Calculated properties

## CsSbNb2O7 (P4/mmm, tetragonal)
HSE06@PBE results
theoretical smallest direct gap: 3.844 eV

## Al2Ga6Te3Se3S2 (Pm, monoclinic), at 3 GPa
HSE06@PBE results
theoretical smallest direct gap: 1.330 eV

## W3MoO12 (Cm, monoclinic), uniaxial [100] strain of -1.2%
HSE06@PBE results
theoretical smallest direct gap: 2.694 eV

## rock-salt CaTe, uniaxial [001] strain of +2%
HSE06@PBE results
theoretical smallest direct gap: 3.544 eV

## rutile TiO2 (P42/mnm, tetragonal)
B3LYP results
theoretical smallest direct gap: 3.640 eV
lab value: smallest direct gap 3.2 eV (rutile)

## AlBNSb (P-6m2, hexagonal)
PBE0 results
theoretical smallest direct gap: 0.732 eV

## Sb2Hf2O7 (Fd-3m)
HSE06@PBE results
theoretical smallest direct gap: 3.289 eV

## willemite-II Si3N4 (I-43d, cubic), at 12 GPa
PBE0@PBE results
theoretical smallest direct gap: 6.566 eV
lab value: Si3N4 (c (cubic), Fd-3m) at ambient pressure: band gap 4.8 eV

## SrHF (F-43m), -0.75% biaxial strain in the (001) plane
GW (G0W0 from PBE) results
theoretical smallest direct gap: 7.558 eV

## Ga5AlP2As4 (R3, rhombohedral), at 4 GPa
r2SCAN results
theoretical smallest direct gap: 1.540 eV

## YScGa4N6 (Cm, monoclinic), ε_biax = +2.4% in the (001) plane, all other strains zero
GLLB-SC results
theoretical smallest direct gap: 3.744 eV

## InGa5As6 (P3m1, trigonal), uniaxial [0001] strain of -2%
PBEsol0 results
theoretical smallest direct gap: 1.552 eV

## W4Se5Te3 (Cm, monoclinic)
PBE results
theoretical smallest direct gap: 0.902 eV

## Sc3AlN4 (R-3m, rhombohedral)
PBE results
theoretical smallest direct gap: 1.496 eV

## zinc-blende GaN (F-43m, cubic)
AM05 results
theoretical smallest direct gap: 1.748 eV
lab value: band gap 3.3 eV (zincblende, 0 K)

## GeSb2Se4, sheet, -2% uniaxial strain in its plane, at right angles to a shortest lattice vector
PBE results
remark: doubtful: the gap is so narrow that the bands may be crossed or inverted
theoretical smallest direct gap: 0.420 eV

## Nb2S5 (Pmmn, orthorhombic)
HSE06 results
theoretical smallest direct gap: 1.622 eV

## In2GaAlN4 (P3m1, trigonal), +0.8% biaxial strain parallel to (0001)
LDA results
theoretical smallest direct gap: 0.635 eV

## InB3N4 (P-43m)
vdW-DF-cx results
theoretical smallest direct gap: 3.390 eV

## Cs2SiF6 (Fm-3m), -2% uniaxial strain along [111]
HSE06 results
theoretical smallest direct gap: 9.450 eV

## rock-salt SrTe (Fm-3m, cubic)
GW (G0W0 from PBEsol) results
theoretical smallest direct gap: 3.534 eV
lab value: smallest direct gap 3.6 eV (optical spectroscopy)

## InAl6Sb7 (R3m, rhombohedral), constrained to the InGa6Sb7 lattice
PBE results
theoretical smallest direct gap: 0.724 eV

## Ag2ClBr (R-3m, rhombohedral), -3% biaxial strain parallel to (0001)
LDA results
theoretical smallest direct gap: 0.466 eV

## SnSi3Ge4 (Amm2, orthorhombic), ε_biax = +2.4% in the (001) plane, all other strains zero
HSE06 results
theoretical smallest direct gap: 0.535 eV

## Ge2ZrTiO6 (Pmm2, orthorhombic)
PBE0 results
theoretical smallest direct gap: 3.902 eV

## WMo3S8 (Pmm2, orthorhombic), +3.6% [100]/[010] shear strain
HSE06 results
theoretical smallest direct gap: 2.045 eV

## HfSi3C4 (P3m1, trigonal)
HSE03 results
theoretical smallest direct gap: 1.764 eV

## Sc2InGaS6 (Cm), +2% biaxial strain in the (001) plane
HSE06 results
theoretical smallest direct gap: 2.745 eV

## Al2PAs (P3m1, trigonal)
PBEsol results
theoretical smallest direct gap: 1.871 eV

## HgZnSe2 (P3m1, trigonal), +1% biaxial strain parallel to (0001)
HSE06 results
theoretical smallest direct gap: 0.645 eV

## Al2NP (P3m1, trigonal)
HSE06 results
theoretical smallest direct gap: 0.184 eV

## GeSi2C3 (P63mc, hexagonal), -0.8% biaxial strain parallel to (11-20)
HSEsol results
theoretical smallest direct gap: 4.184 eV